First-principles data

r²SCAN run on trigonal Na₂ZnCo₂O₅ (P-3) finished: volume = 11 Å³/atom
DD-RSH-CAM with spin-orbit coupling run on BiAu3I6 (P312) finished: calculated excess of the least direct gap over the band gap by DD-RSH-CAM = 0.03 eV
HSE run on tetragonal LuCuAs₂ (P4/nmm) finished: calculated band gap = 0.0 eV
r²SCAN+U run on orthorhombic lithium copper vanadate (Imma) finished: calculated least direct gap = 1.13 eV; vs experiment: optical gap = 2.15 eV (single crystal, along b, ellipsometry on cooling)